Simulation summary

AgCu2In in F-43m, 8 GPa
functional: r²SCAN
atomic volume: 14.6 Å3/atom

orthorhombic TiNiSi in Pnma, -1.5% isotropic strain within the (010) plane
functional: LDA
density of electronic states g(E) within roughly 0.4 eV on either side of the Fermi level: 0.547 states/eV per atom

Ca2CuO2Cl2 (calcium copper oxychloride) in I4/mmm
functional: PBEsol+D3
calculated band gap: 0.00 eV
experiment: band gap = 2.0 eV (single crystal, 77 K, scanning tunnelling spectroscopy)

MnBr2, sheet
functional: r²SCAN
remark: not the ground state
E_vac − E_CBM: 3.87 eV

BiSb in P4/mmm, started as Pm
functional: GGA-PBEsol
density of electronic states g(E) within roughly 0.2 eV on either side of the Fermi level: 0.562 states/eV per atom
relative energy E_rel (reference: P4/mmm structure): 0.00 meV atom⁻¹

gamma titanium aluminide
functional: r²SCAN
Debye characteristic temperature from elastic data: 585.5 K

ZnI2 (zinc iodide) in R-3m, constrained to the NiI2 lattice
functional: rev-vdW-DF2
direction-averaged hole mass mh (harmonic mean): 0.598 mₑ

ScAlN2 in P3m1, at 12 GPa
functional: rSCAN
calculated band gap: 3.81 eV

CuAlTe2 (copper aluminum ditelluride) in P3m1, +1% isotropic strain within the (0001) plane
functional: rSCAN
calculated band gap: 0.00 eV
experiment: unstrained CuAlTe2 (I-42d): band gap = 2.06 eV (approximate)

TiPtZn2 in Fm-3m
functional: GGA-PBE
formation energy: -0.46 eV/atom

Ca2Hg2CTe in P-6
functional: r2SCAN+rVV10
density of electronic states g(E) within roughly 0.4 eV on either side of the Fermi level: 0.279 states/eV per atom

AgCu2Sn in Pm
functional: PET-MAD-S 1.6 (machine-learned potential)
atomic volume: 15.7 Å3/atom

ordered Mg0.5Zn0.5Se in R3m
functional: RPBE
calculated minimum direct band gap: 1.635 eV

Si5Ge2CSn2 in Imm2, 6 GPa
functional: LDA
DOS at EF: 0.129 states/eV per atom

ordered Ir2Ge0.5Si0.5 in R-3m
functional: r²SCAN
atomic volume: 15.3 Å3/atom

ScMo2Cr in P2/m, +2% isotropic strain within the (100) plane
functional: GGA-PBE
calculated band gap: 0.00 eV

1T-PtS2 in P-3m1
functional: rev-vdW-DF2
minimum optical phonon frequency ω_min at the Γ point (imaginary modes negative): 289.2 cm-1

HfMoN2 in P-3m1
functional: LDA
remark: doubtful: the k-mesh, or the interpolation on it, may be too coarse
density of electronic states g(E) within roughly 0.2 eV on either side of the Fermi level: 0.287 states/eV per atom
Fermi velocity averaged over the Fermi surface: 3.451 10⁵ m/s

Mg4N in Pm-3m
functional: GGA-PBE
compression modulus: 62 GPa

IrSi (iridium monosilicide) in P213, uniaxial strain ε = +1% along [001]
functional: GGA-PBEsol
atomic volume: 13.3 Å3/atom
experiment: unstrained IrSi (Pnma): volume = 13.99 Å³/atom (diffraction)

Li2TaNbO6 in R-3, 8 GPa
functional: GGA-PBEsol
volumetric change: -4.787 %

Nb4AlN5 in C2/m, -3% biaxial strain in the (100) plane
functional: GGA-PBE
calculated band gap: 0.00 eV

InAlSb2 in P3m1, +1.2% biaxial strain in the (0001) plane
functional: GGA-PBE
remark: doubtful: the gap is so narrow that the bands may be crossed or inverted
calculated minimum direct band gap: 0.121 eV

MoSeTe, 2D form, isotropic in-plane strain of +4.8%
functional: LDA
remark: without LO-TO splitting
highest phonon wavenumber at q = 0 (without LO–TO splitting): 309 cm-1